* WVC (tungsten vanadium carbide) in I-4m2, no. 119: LDA volume 11 Å³ per atom
* AlB2-type VB2 in P6/mmm, no. 191, at 5 GPa: PBEsol density of states within about 0.2 eV of the Fermi level 0.381 states/eV per atom, mean Fermi velocity 5.138 10⁵ m/s, Drude plasma energy (mean over directions) 6.265 eV, Drude plasma energy (in the basal plane) 5.974 eV, Drude plasma energy (along c) 6.809 eV, resistivity times mean free path, ρλ (mean over directions) 7.005 10⁻¹⁶ Ω m²
* intermetallic HfCu2In in Fm-3m, no. 225: PBEsol (remark: without LO-TO splitting) top optical phonon 175 cm⁻¹
* rock-salt CaS in Fm-3m: MACE-MPA-0+D3(BJ) (machine-learned potential) longitudinal speed of sound in a polycrystal 6.571 km/s, transverse speed of sound in a polycrystal 3.929 km/s, elastic Debye temperature 458.6 K
* NaLi2Sb (sodium lithium antimonide) in Fm-3m, no. 225: HSEsol computed smallest direct gap 2.500 eV
* rock-salt ScSb in Fm-3m: PBE volume 26 Å³ per atom [experiment: volume = 25.05 Å³/atom (diffraction)]
* SrAuSb (strontium gold antimonide) in P6_3/mmc, no. 194: PET-OMAD-S (machine-learned potential) shear modulus (Hill average) 30.80 GPa, Young's modulus (Hill average) 77.47 GPa, elastic constant C11 130.7 GPa, elastic constant C12 55.19 GPa, elastic constant C13 24.11 GPa, elastic constant C33 60.27 GPa
* cubic K2SiF6 in Fm-3m, at 3 GPa: LDA volume 12 Å³ per atom [experiment: K2SiF6 (Fm-3m) at ambient pressure: volume = 14.99 Å³/atom (diffraction)]
* BeTe in F-43m, at 4 GPa: PBEsol on HSE06 bands + spin-orbit coupling electron mobility at 300 K (mean over directions) 640.5 cm²/(V s), hole mobility at 300 K (mean over directions) 886.4 cm²/(V s) [experiment: BeTe (zincblende, F-43m) at ambient pressure: hole mobility = 20 cm²/(V s) (298 K)]
* Al2PAs in P-4m2, +2% biaxial strain in the (001) plane: PBE+D3(BJ) (remark: doubtful) mean electron mass 0.29 electron masses
* intermetallic TaMo in Pm-3m, no. 221: PBEsol density of states within about 0.4 eV of the Fermi level 0.657 states/eV per atom, shear modulus (Hill average) 89.02 GPa, Young's modulus (Hill average) 238.6 GPa, highest zone-centre vibration of the computed cell 229.5 cm⁻¹, energy of mixing from Mo and Ta in the Im-3m structure -191.4 meV/atom, Poisson's ratio (Hill average) 0.340
* InBNP in P3m1, no. 156: PBEsol elastic constant C44 48.90 GPa, Poisson's ratio (Hill average) 0.263, longitudinal speed of sound in a polycrystal 6.788 km/s, transverse speed of sound in a polycrystal 3.848 km/s, elastic Debye temperature 532.2 K
* B3AlN4 in P3m1, no. 156: PET-MAD-S 1.6 (machine-learned potential) volume 7 Å³ per atom
* alpha-Zr, +2.4% uniaxial strain along [11-20], other dimensions held: r2SCAN (remark: doubtful) mean Fermi velocity 3.405 10⁵ m/s
* SrCd2Sb2 (strontium cadmium antimonide) in P-3m1, no. 164: PBE (remark: doubtful) density of states within about 0.2 eV of the Fermi level 0.028 states/eV per atom
* LiHgN (lithium mercury nitride) in F-43m, no. 216: PBEsol (remark: doubtful) lowest optical phonon at the zone centre (negative if imaginary) 112.5 cm⁻¹
* intermetallic TaRuAl2 in I-4m2, no. 119: PBEsol elastic constant C13 161.0 GPa, elastic constant C33 241.2 GPa, elastic constant C44 73.28 GPa, Drude plasma energy (mean over directions) 4.196 eV, Drude plasma energy (in the basal plane) 2.881 eV, Drude plasma energy (along c) 6.018 eV
* VTaO4 (vanadium tantalum oxide) in I-4m2, no. 119: PBEsol bulk modulus 174 GPa
* BN in F-43m, no. 216: PET-OMat-S+D3(BJ) (machine-learned potential) volume 6 Å³ per atom [experiment: volume = 5.91 Å³/atom (diffraction)]
* GaAl2PAs2 in P3m1, no. 156: PBEsol mean electron mass 0.33 electron masses
* Sc4SeN3 in Pm-3m, no. 221: PBE density of states within about 0.4 eV of the Fermi level 0.166 states/eV per atom, shear modulus (Hill average) 108.8 GPa, Young's modulus (Hill average) 262.4 GPa, Poisson's ratio (Hill average) 0.206, longitudinal speed of sound in a polycrystal 8.078 km/s, transverse speed of sound in a polycrystal 4.913 km/s
* LaMg2Ge2 (lanthanum magnesium germanide) in P-3m1, no. 164: PBEsol resistivity times mean free path, ρλ (in the basal plane) 15.43 10⁻¹⁶ Ω m², resistivity times mean free path, ρλ (along c) 15.78 10⁻¹⁶ Ω m², Poisson's ratio (Hill average) 0.296, longitudinal speed of sound in a polycrystal 4.546 km/s, transverse speed of sound in a polycrystal 2.448 km/s, elastic Debye temperature 280.2 K
* MgPb3Se4 (magnesium lead selenide) in Pm-3m, no. 221: PET-OMAD-S (machine-learned potential) volume 27 Å³ per atom
* HfNbN2 in P-6m2, on the lattice of HfWN2: r2SCAN (remark: doubtful) resistivity at 300 K 36 μΩ cm
* intermetallic CaZn5 in P6/mmm, no. 191: PBEsol+D3(BJ) energy of formation -0.2 eV per atom [experiment: formation enthalpy = -33 kcal/mol (hexagonal, 298 K)]
* GaAl2P2Sb in Cm, no. 8: PET-OMat-S (machine-learned potential) lowest optical phonon at the zone centre (negative if imaginary) 78.59 cm⁻¹
* intermetallic CuAl4 in I4/m, no. 87: LDA volume 15 Å³ per atom
* NbV2B6 (niobium vanadium boride) in R-3m, no. 166: PBEsol energy of formation -0.8 eV per atom
* L12 ScGa3, on the lattice of ScAl3: PBE density of states within about 0.2 eV of the Fermi level 0.437 states/eV per atom
* Ti2CN in P4/mmm, no. 123: PBE computed band gap 0.0 eV
* ScCl3 in Pm-3m: r2SCAN density 2.050 g/cm³, mean distance to the nearest neighbour 2.484 Å, lattice constant a 4.968 Å, mean distance from the Cl site to its 2 nearest neighbours 2.484 Å [experiment: ScCl3 (rhombohedral, R-3): density = 2.39 g/cm³ (298 K, X-ray density)]
* AuCu3-type YIn3, at 4 GPa: r2SCAN volume 23 Å³ per atom [experiment: YIn3 (Pm-3m) at ambient pressure: volume = 24.33 Å³/atom (diffraction)]